Computed values

At the r2SCAN+rVV10 level, SrAuP (P6₃/mmc, hexagonal) shows a volume of 22.8 Å³/atom.

According to r2SCAN+D4, harmonic, WO₃ (R3c, rhombohedral) has a softest optical mode frequency at the Γ point (r2SCAN, negative for an unstable mode) of 72 cm⁻¹, an ω_max(Γ) (r2SCAN, no LO-TO splitting) of 1070 cm⁻¹, a min. cell-doubling phonon freq. (r2SCAN, imaginary as negative) of 57 cm⁻¹, a frequency of the leading phonon instability in r²SCAN (negative, 0 if no mode is unstable) of 0 cm⁻¹, a maximum phonon energy ħω_max (r²SCAN) of 1070 cm⁻¹ and a phonon DOS centroid (r2SCAN) of 404 cm⁻¹.

According to r2SCAN+rVV10, TlTeOF₅ (Cm, monoclinic) has a magnetic moment of 0.00 Bohr magnetons per atom.

At the PBEsol+DMFT at 600 K with a fixed double counting level, LiCo₂Sn (Fm3̄m, cubic) (double counting: fixed, kelvin: 600) shows a percentage of magnetic-ion-derived states at the poorer edge of the DMFT gap Eg, reported as 0 if Eg is zero or set by a wide band of 0.0 % and an average long-lived magnetic moment of the Co atoms from DMFT of 0.3 Bohr magnetons.

According to DFT-HSE06, K4BaO3 (I-4m2) has a theoretical band-gap energy of 3.06 eV.

According to DFT-r2SCAN, SrCdPb (C2/m, monoclinic) has a volumetric mass density of 7.30 g/cm³, an E_hull (compound itself excluded from the hull) of 51 meV/atom, a cohesive energy of the solid of 2.41 eV per atom and an electronic DOS g(EF) of 0.30 per eV per atom.

At the PBE0 level, CsBiF₆ (P3m1, trigonal) shows a volume of 24.7 Å³/atom. As measured, CsBiF6 (R-3) has a volume of 18.78 Å³/atom (diffraction).

At the DFT-PBE level, LaAgSn (P6₃mc, hexagonal) shows an E_form of -0.66 eV per atom.

According to DFT-r2SCAN, Na₂TiIrO₆ (P2₁/c, monoclinic) has an E_form of -1.92 eV per atom.

According to DFT-PBE, Li₂WO₄ (Cmcm, orthorhombic) has a volume of 12.4 Å³/atom. Experimentally, Li2WO4 (C2/c) has a volume of 10.36 Å³/atom (diffraction).

According to r2SCAN+rVV10, Na2Cd(SO4)2·2H2O (P21/c) has a magnetic moment of 0.00 Bohr magnetons per atom.

According to DFT-r2SCAN, Rh₃Te₈ (R3̄, rhombohedral) (element: Rh) has a mean screening shift of the Rh 3d5/2 core level of 0.33 eV.

At the r2SCAN+U level, FeCrO₃ (R3c, rhombohedral) shows a magnetic moment of 0.00 Bohr magnetons per atom.

At the DFT-r2SCAN level, Na3As (Fm-3m) shows a modulus of rigidity of 15.5 GPa and a modulus of elasticity of 39 GPa.

At the DFT-PBE level, Sr2SiO4 (I4/mmm) shows an E_form of -2.78 eV per atom. In experiments on Sr2SiO4 (orthorhombic, Pnma), the formation enthalpy is -2305 kJ/mol, or -3.413 eV/atom (298 K).

According to r2SCANh, KLaF₄ (P2₁/m, monoclinic) has an E_form of -4.05 eV per atom.